DFT results

Sn3S2Se4 in Cm, +0.5% (001) biaxial strain
functional: DD-r2SCANH
calculated minimum direct band gap: 1.711 eV

AgAuAl2O4 in P-6m2, P = 10 GPa
functional: sX-LDA
calculated minimum direct band gap: 3.317 eV

LiCdIrH6 in F-43m
functional: r2SCAN meta-GGA
calculated minimum direct band gap: 4.289 eV

BeZn2S2Se in I-4m2
functional: HSE06 hybrid DFT
calculated minimum direct band gap: 3.564 eV

Be4S3O in P-43m, on the lattice of Be4Se3O
functional: HSE06 hybrid DFT
calculated minimum direct band gap: 3.575 eV

CaScLiS3 in C2/m
functional: GGA-PBEsol
calculated minimum direct band gap: 1.419 eV

MgZnO2 in P4/mmm, +0.5% [110] uniaxial strain
functional: HSE06 hybrid DFT
calculated minimum direct band gap: 4.639 eV
lab value: MgZnO2 (alloy, P63mc): band gap 4.5 eV (film)

KZn4P3 in R-3m
functional: PBEsol+U
calculated minimum direct band gap: 0.808 eV

RbLiH2Cl4 in I422
functional: DD-RSH-CAM+SOC
calculated minimum direct band gap: 8.108 eV

BaO in P63mc
functional: HSE06 hybrid DFT
calculated minimum direct band gap: 3.846 eV
lab value: BaO (NaCl type, Fm-3m): smallest direct gap 3.98 eV (single crystal, 2 K, direct gap at X point)

In6GaAs3Sb4 in Cm, at 4 GPa
functional: HSE03
calculated minimum direct band gap: 0.314 eV

BaCu2O2 in I41/amd, +2.25% shear deformation between [001] and [100]
functional: DSH+SOC
calculated minimum direct band gap: 3.393 eV

Cs2AgIrCl6 in P-3m1
functional: r2SCAN meta-GGA
calculated minimum direct band gap: 2.247 eV

NaLaTe2 in R-3m
functional: GGA-PBEsol
calculated minimum direct band gap: 2.091 eV

CuAu-I ordered InGaAs2
functional: r2SCAN0
calculated minimum direct band gap: 1.512 eV
lab value: Ga0.5In0.5As (alloy, F-43m): band gap 0.72 eV (polycrystal, 300 K, direct, n = 5e16 to 2.5e18 cm-3, photoconductivity)

MgHg5S3Se3 in P3m1
functional: HSE06 hybrid DFT
calculated minimum direct band gap: 0.407 eV
directionally averaged hole effective mass (harmonic mean): 0.138 m_e

CsAlTe2 in C2/c
functional: HSE06 hybrid DFT
calculated minimum direct band gap: 3.091 eV

CdMgAsO4F in C2/c
functional: HSE06 hybrid DFT
calculated minimum direct band gap: 4.442 eV

ZrSn3S7Se in P3m1, +2.25% shear deformation between [11-20] and [1-100]
functional: r2SCAN50
calculated minimum direct band gap: 4.329 eV

GaSe in R-3m, on the lattice of GaS
functional: r2SCAN+D3(BJ)
calculated minimum direct band gap: 2.235 eV
lab value: unstrained GaSe (P-6m2): smallest direct gap 2.13 eV (10 K, quoted from Cingolani 1988)

SrHOI in P63mc, -1% biaxial strain in the (0001) plane
functional: HSE06 hybrid DFT
calculated minimum direct band gap: 4.584 eV

Ba2La2O2S3 in C2/m, on the lattice of Sr2La2O2S3
functional: vdW-DF
calculated minimum direct band gap: 2.402 eV

ZnSiPSb in Cc, +0.75% (001) biaxial strain
functional: GGA-PBEsol
calculated minimum direct band gap: 0.688 eV

Mg3Hg2Se5 in R3m
functional: r2SCAN meta-GGA
calculated minimum direct band gap: 0.850 eV

Ag2Ga2STe3 in C2, P = 4.5 GPa
functional: HSE06 hybrid DFT
calculated minimum direct band gap: 1.701 eV

Cs4KCuO2Se in P4/mmm
functional: HSE06 hybrid DFT
calculated minimum direct band gap: 2.087 eV

SrPtO3 in Cmcm
functional: DD-r2SCANH
calculated minimum direct band gap: 2.863 eV

Cd3GeI8 in R-3m, +1% biaxial strain in the (0001) plane, other dimensions held
functional: HISS
calculated minimum direct band gap: 3.528 eV

AlSiP in P3m1, -1.5% [0001] uniaxial strain
functional: GGA-PBEsol
calculated minimum direct band gap: 1.740 eV

CdSiN2 in I-42d, at 5 GPa
functional: HISS+SOC
calculated minimum direct band gap: 4.535 eV

MgGa2SiN4 in I-42m, +3% (001) biaxial strain
functional: r2SCAN0
calculated minimum direct band gap: 5.043 eV

Cs2LiOCl in P4/mmm
functional: DFT-LDA
calculated minimum direct band gap: 2.142 eV